DFT results

Task: estimate the r2SCAN+D3(BJ) result for trigonal selenium (at 4 GPa).
Answer: volume 23.0 Å³/atom
In experiments on Se (P3121) at ambient pressure, the volume is 26.10 Å³/atom (diffraction).

Q: What does DFT-PBEsol give for hexagonal TiCoSi (P-62m) (-1% uniaxial strain along [1-100])?
A: The lattice constant a is 5.914 Å, the lattice constant c is 3.695 Å, the density is 5.968 g/cm³, the mean distance to the nearest neighbour is 2.381 Å, the shortest distance from Si to its first shell of neighbours is 2.288 Å and the longest distance from Si to its first shell of neighbours is 2.593 Å.

Task: estimate the MACE-MPA-0 (machine-learned potential) result for trigonal FeMoPBi (P3m1) (+1.12% shear strain between [0001] and [1-100]).
Answer: energy relative to the unstrained cell 0.218 meV/atom and shear stress 0.375 GPa

Task: estimate the rSCAN result for face-centered cubic hafnium (remark: doubtful: it includes the strain energy of another functional's geometry).
Answer: energy relative to the hcp structure 84.96 meV/atom